Simulation summary

Formula; Symmetry; System; Method; Remark; Result; experiment
Sn2ZnO3; C2/m; -; r2SCAN meta-GGA; -; enthalpy of formation -1.12 eV per atom; -
Rb2Ga2SiGe; P-6m2; under biaxial strain of +3% in the (0001) plane, other dimensions fixed; r2SCAN meta-GGA; -; calculated bandgap energy 0.15 eV; -
silver(I) oxide; Imma; -; r2SCAN meta-GGA; -; maximum zone-centre phonon frequency ω_max of the modelled cell 493.2 cm^-1; -
L12-ordered Ni3Co; -; ε_biax = +0.8% in the (001) plane; HSE06 hybrid DFT; doubtful: the cells may be in different spin or electronic states, so their differences needn't come from the stated change; magnetic moment 1.20 μ_B/atom; unstrained Ni3Co (alloy, Fm-3m): saturation moment per atom = 0.9625 μB (magnetic induction)
Ge5C; P21; uniaxial [010] strain of +4.5%, laterally clamped; HSE06 hybrid DFT; doubtful: it relaxed to a cell whose proportions differ from the given one's by over 8%; "electronic DOS in a window of about ±0.4 eV centered on the Fermi energy 0.104 states/eV per atom; strain energy per atom 9.688 meV per atom; uniaxial stress (tension positive) 3.901 GPa"; -
MgCdZn2S4; I-42m; on the lattice of MgCdZn2Se4; r2SCAN meta-GGA; -; "⟨d_NN⟩ 2.504 Å; ⟨d_NN⟩ (S site, 4-fold coordination) 2.536 Å"; -
ordered In0.75Ga0.25Sb; Pmm2; -; HSE06 hybrid DFT; -; calculated bandgap energy 0.29 eV; -
TeP2O6F2; P-3; ε_biax = +0.5% in the (0001) plane; HSE06+BSE; -; "binding energy E_b of the lowest-energy direct exciton 0.861 eV; energy of the lowest optically active exciton 4.232 eV; n(589 nm) with excitonic effects 1.916"; -